Simulation summary

r2SCAN+rVV10 predicts that ThPrAsTe [No. 160] has a volume per atom of 29.7 Å^3/atom. r2SCAN predicts that LaCoNi4H6 [P3m1] has a volume per atom of 8.7 Å^3/atom. r2SCAN gives Nb2ZrB2 [No. 127] a volume per atom of 13.3 Å^3/atom. r2SCAN+D4 gives Bi2Ge2Se5 [No. 164] a volume per atom of 26.4 Å^3/atom. r2SCAN gives V6S5Cl2 [No. 8] a volume per atom of 17.3 Å^3/atom. PBE gives AuCsI2 [No. 140] a volume per atom of 50.5 Å^3/atom. r2SCAN+U+rVV10 predicts that MnMgF4 [No. 13] has a volume per atom of 11.6 Å^3/atom. r2SCAN gives Cu2S [No. 15] a volume per atom of 16.2 Å^3/atom. When Cu2S (P43212) is measured, the volume is 15.02 Å³/atom (diffraction).